{"compound": "strontium hafnate (SrHfO₃)", "space_group": "P4/mbm", "system": "+1.5% [110] uniaxial strain", "experiment": "SrHfO3 (Pnma): band gap = 6.1 eV (film, spectroscopic ellipsometry)", "method": "HSE06@PBE", "calculated E_g (direct) [eV]": 5.690}
{"compound": "ZrSi2O6", "space_group": "C222", "method": "HSEsol", "calculated band gap [eV]": 6.7}
{"compound": "AlBN₂", "space_group": "Pmm2", "system": "at p = 1.5 GPa", "method": "rev-vdW-DF2", "average electron effective mass [m_e]": 0.45}
{"compound": "GaSb₃Se₄Te₂", "system": "ultrathin sheet, isotropic in-plane strain of +1%", "method": "GGA-PBEsol", "calculated band gap [eV]": 0.4}
{"compound": "antimony triiodide (SbI₃)", "space_group": "P6₃", "system": "-2.4% [11-20] uniaxial strain", "method": "r2SCAN+D3(BJ)", "average electron effective mass [m_e]": 0.48}
{"compound": "HfTaC2", "space_group": "R-3m", "system": "-1.5% biaxial strain in the (0001) plane", "method": "GGA-PBE", "ε_zz (z normal to the (0001) plane) [%]": 0.906}
{"compound": "C₅Si₃Sn₂", "space_group": "Cm", "method": "GGA-PBE", "V/N [Å³ per atom]": 13}
{"compound": "GaIn₂P₃", "space_group": "Imm2", "method": "DFT-LDA", "V/N [Å³ per atom]": 23}